Calculated properties

CrWB8 in #12, (010) biaxial strain, ε = +2.4%
functional: PET-OMat-S (machine-learned potential)
ΔE vs. the undeformed cell: 20.35 meV atom⁻¹
mean in-plane stress σ∥ (positive = tensile): 16.08 GPa

TaVC2 in #166, (0001) biaxial strain, ε = +0.5%
functional: PBE
density of electronic states g(E) within roughly 0.2 eV on either side of the Fermi level: 0.428 states/eV per atom
mean magnitude of the group velocity on the Fermi surface: 4.751 10⁵ m/s
ΔE vs. the undeformed cell: 0.983 meV atom⁻¹
mean in-plane stress σ∥ (positive = tensile): 3.190 GPa

Pb2LaNaO6 in #38
functional: SevenNet-0 (machine-learned potential)
lowest Γ-point phonon frequency excluding acoustic modes (imaginary reported as negative): -135.1 cm^-1

CoIr2Si6 in P-3m1
functional: PBE
V/N: 14.8 Å³/atom

disilicon dinitride oxide in #36, (100) biaxial strain, ε = +2%
functional: PBEsol
ΔE vs. the undeformed cell: 8.177 meV atom⁻¹
mean in-plane stress σ∥ (positive = tensile): 5.683 GPa

3C-elemental silver
functional: WC
V/N: 16.9 Å³/atom
experimental value: volume = 16.87 Å³/atom (diffraction)

Nb2TaHf3C6 in #164
functional: PET-MAD-S 1.6 (machine-learned potential)
bulk modulus: 249 GPa

LiLaVAs2 in Pmmm
functional: PET-OMat-S (machine-learned potential)
remark: without LO-TO splitting
highest Γ-point phonon frequency: 441 cm^-1

ScInO3 in R3c
functional: r2SCAN
electron band mass: 0.40 m₀

Sc3InN4 in C2/c
functional: SevenNet-0 (machine-learned potential)
ΔEf: -1.43 eV per atom

zinkosite (anhydrous zinc sulfate), (100) biaxial strain, ε = -2%
functional: PET-MAD-S 1.6 (machine-learned potential)
V/N: 11.1 Å³/atom
experimental value: unstrained ZnSO4 (Pnma): volume = 11.55 Å³/atom (diffraction)

In5PAs2Sb2 in #160, (0001) biaxial strain, ε = +3%
functional: PBE
relative change in the (0001) interplanar spacing: -1.654 %

Mg3Zn2Se5 in I4/mmm
functional: MACE-MPA-0+D3(BJ) (machine-learned potential)
ΔEf: -0.98 eV per atom

CdHgS2 in #156
functional: rev-vdW-DF2
bulk modulus: 54 GPa

Hf3SiO8 in #71, uniaxial strain ε = -1.6% along [010]
functional: PBE
calculated energy band gap: 2.68 eV

wurtzite MgO in P63mc, at 1.5 GPa
functional: PET-OMAD-S (machine-learned potential)
V/N: 11.0 Å³/atom
experimental value: MgO (Fm-3m) at ambient pressure: volume = 9.31 Å³/atom (296 K, diffraction)